According to DFT-r2SCAN, tetragonal Pt₂Mg₂Ba [I4/mmm] has a formation energy of -0.8 eV/atom.
At the BEEF-vdW level, L12 Pd₃La shows a formation energy of -0.8 eV/atom.
At the DFT-r2SCAN level, orthorhombic Al₆Mn shows a formation energy of -0.1 eV/atom. When Al6Mn (Cmcm) is measured, the formation enthalpy is -86.65 kJ/mol.
According to DFT-r2SCAN, rhombohedral InCuNi₃Tb [R3m] has a formation energy of -0.3 eV/atom.
According to DFT-r2SCAN, trigonal ZnCuNi [P3₁12] has a formation energy of -0.1 eV/atom.
According to DFT-r2SCAN, K2Na3La3O7 [R3m] has a formation energy of -2.5 eV/atom.
At the DFT-r2SCAN level, orthorhombic SnPbNiNd [Cmcm] shows a formation energy of -0.5 eV/atom.
At the DFT-r2SCAN level, MgBeNH [P3m1] shows a formation energy of -0.7 eV/atom.
According to r2SCAN+U, orthorhombic MoBi₂O₆ [Fmm2] has a formation energy of -1.7 eV/atom.
According to DFT-PBE, tetragonal CuNi₅Si₂ [P4/mmm] has a formation energy of -0.4 eV/atom.
According to DFT-r2SCAN, hexagonal AuMg₃ [P6₃/mmc] has a formation energy of -0.4 eV/atom.
According to r2SCAN+rVV10, trigonal InZnIO₆ [P-31c] has a formation energy of -1.1 eV/atom.
At the DFT-r2SCAN level, rhombohedral ordered ZnGa₀.₅Al₁.₅O₄ [R-3m] shows a formation energy of -2.7 eV/atom.
According to DFT-r2SCAN, rhombohedral Al₂H₃F₃ [R-3] has a formation energy of -1.9 eV/atom.
According to r2SCAN+rVV10, tetragonal Al₅SrCsGe [P4/nmm] has a formation energy of -0.3 eV/atom.
According to DFT-r2SCAN, tetragonal CoNpSb₂ [P4/nmm] has a formation energy of -0.5 eV/atom.